DFT results

VO2 (I4/mmm) (+3% uniaxial strain along [001]) was studied in GGA-PBEsol, where its lattice constant a equals 9.651 Å, its lattice constant c equals 5.950 Å, its density equals 1.988 g/cm³, its mean distance to the nearest neighbour equals 1.764 Å, its shortest distance from V to its first shell of neighbours equals 1.763 Å and its longest distance from V to its first shell of neighbours equals 1.767 Å. As measured, unstrained VO2 (P21/c) has a density of 4.65 g/cm³.

Within GGA-PBEsol, Al2GeSiO7 (Cm) (remark: doubtful) is found to have a hole mass (harmonic mean over directions) of 1.862 m_e.

NbW2MoC4 (Cmm2) was studied in MACE-MPA-0 (machine-learned potential), where its lowest optical phonon at the zone centre (negative if imaginary) equals 145.0 cm⁻¹.

ordered Sn0.25Ge0.5Si0.25O2 (P2) was studied in GGA-PBEsol, where its volume equals 9.7 Å³/atom.

ordered Ga0.5Al0.5As0.5Sb0.5 (P3m1) was studied in GGA-PBEsol, where its energy of formation equals -0.23 eV/atom.

Within rev-vdW-DF2, MoPtSe4 (P-6m2) is found to have an energy of formation of -0.27 eV/atom.

SnSSe (C2/m) was studied in PET-OMat-S+D3(BJ) (machine-learned potential), where its volume equals 24.3 Å³/atom.

Within LDA, ordered Si0.5Sn0.5 (P63mc) is found to have an elastic constant C33 of 150.4 GPa, an elastic constant C44 of 34.49 GPa, a Poisson's ratio (Hill average) of 0.231, a Vickers hardness (empirical estimate) of 6.552 GPa, a longitudinal speed of sound in a polycrystal of 5.132 km/s and a transverse speed of sound in a polycrystal of 3.034 km/s.

Within WC, Ta3NiSi4 (Pm) (-4.5% biaxial strain in the (001) plane) (remark: doubtful: the average over energy may be far from the value at the Fermi level itself, and can even change the other way) is found to have a density of states within about 0.2 eV of the Fermi level of 0.369 states/eV per atom.

Within LDA, AlSb (-1.5% biaxial strain in the (001) plane) is found to have a lowest optical phonon at the zone centre (negative if imaginary) of 320.3 cm⁻¹ and a mean electronic relative permittivity of 11.76. As measured, unstrained AlSb (zincblende, F-43m) has an electronic permittivity of 9.88 (300 K).

Within GGA-PBE, ordered Ge0.5Si0.5O2 (P21/c) is found to have a shortest distance from O to its first shell of neighbours of 1.766 Å and a longest distance from O to its first shell of neighbours of 1.914 Å.

Al2GaP2As (P3m1) was studied in GGA-PBEsol, where its calculated smallest direct gap equals 1.540 eV.

E-phase TiNiSi (at 9 GPa) was studied in GGA-PBE, where its volume equals 12.6 Å³/atom. As measured, TiNiSi (Pnma) at ambient pressure has a volume of 13.19 Å³/atom (diffraction).

CsAg3O2 (P-3m1) (-1.6% biaxial strain in the (0001) plane) was studied in GGA-PBE, where its strain normal to the (0001) plane equals 1.487 %.

ordered Mg0.5Zn0.5Te0.25Se0.75 (Fmm2) was studied in GGA-PBE, where its density equals 4.212 g/cm³, its mean distance to the nearest neighbour equals 2.549 Å, its lattice constant a equals 8.435 Å, its lattice constant b equals 8.474 Å, its lattice constant c equals 12.00 Å and its mean distance from the Mg site to its 4 nearest neighbours equals 2.636 Å.

Within rev-vdW-DF2, Pb3Ta3C4Ge2 (P3m1) is found to have a density of states within about 0.4 eV of the Fermi level of 0.452 states/eV per atom.

Within GGA-PBEsol, Co2Pt2VGe (P-6m2) (remark: doubtful) is found to have a net moment of 0.30 μB/atom.

Within rSCAN, SnZnSi2O6 (C2/c) (+0.75% biaxial strain in the (100) plane) is found to have a mean electron mass of 1.15 m_e.

Within PET-OMat-S (machine-learned potential), Fe2PdNiB2 (Cm) is found to have a bulk modulus of 185 GPa.

Within LDA, CuPt-ordered GaAlAs2 (R3m) (-2.25% uniaxial strain along [0001]) (remark: without LO-TO splitting) is found to have a top optical phonon of 375 cm-1.

La3AgGeS7 (P63) was studied in r²SCAN, where its volume equals 23.3 Å³/atom.

Within PET-OMat-S (machine-learned potential), Al2NP (P3m1) (-2% biaxial strain in the (0001) plane) is found to have a lowest optical phonon at the zone centre (negative if imaginary) of 186.0 cm⁻¹.

Within WC, PdNi3 (R-3m) is found to have a density of states within about 0.2 eV of the Fermi level of 1.613 states/eV per atom, a mean Fermi velocity of 2.575 10⁵ m/s, a spin polarisation near the Fermi level of -77.23 % and a largest spin moment on one atom of 0.713 μB.

L12 Pd3Fe (Pm-3m) was studied in r²SCAN, where its density of states within about 0.2 eV of the Fermi level equals 0.625 states/eV per atom, its mean Fermi velocity equals 3.840 10⁵ m/s, its spin polarisation near the Fermi level equals -49.43 % and its largest spin moment on one atom equals 3.523 μB. Experiment gives Pd3Fe (Pm-3m) an ordered moment of 2.73 μB (ordered AuCu3 type, for Fe).